Computed values

LDA predicts that Cs2SeBr6 (space group Fm-3m) (+1% biaxial strain in the (001) plane) has a calculated lowest direct bandgap of 1.963 eV.
HSE06@PBE gives the gallium aluminum oxide GaAlO<sub>3</sub> (space group R-3, No. 148) (uniaxial strain ∥ [0001]: -1.2%) a calculated E<sub>g</sub> of 5.53 eV. Experiment gives GaAlO3 (alloy, R-3c) a band gap of 6.45 eV (film, XPS energy-loss onset).
PBE predicts that CoPtNi intermetallic (space group Imm2, No. 44) (-2% (001) biaxial strain) has a net spin moment of 0.96 μ_B/atom.
PBEsol predicts that the magnesium zinc oxide MgZn<sub>5</sub>O<sub>6</sub> (space group P3m1, No. 156) (+2% (0001) biaxial strain) has a calculated E<sub>g</sub> of 0.88 eV.
PBEsol gives the niobium cobalt nickel silicide NbCoNiSi<sub>2</sub> (space group I-4m2, No. 119) (in the HfCoNiSi<sub>2</sub> lattice) a mean density of states in a window of roughly ±0.2 eV centred on E<sub>F</sub> of 0.656 states/eV per atom, a spin polarisation near the Fermi level of -1.34 % and a maximum local spin moment of 0.503 Bohr magnetons.
LDA predicts that gamma-TiFeH<sub>2</sub> (space group Cmmm, No. 65) (remark: doubtful) has a mean density of states in a window of roughly ±0.2 eV centred on E<sub>F</sub> of 0.706 states/eV per atom.
r2SCAN gives Ga<sub>2</sub>Al<sub>2</sub>BP<sub>5</sub> (space group R3m, No. 160) an effective mass of electrons of 0.22 m_0.
PBE predicts that GeBiInTe<sub>4</sub> (space group P2, No. 3) has a calculated E<sub>g</sub> of 0.00 eV.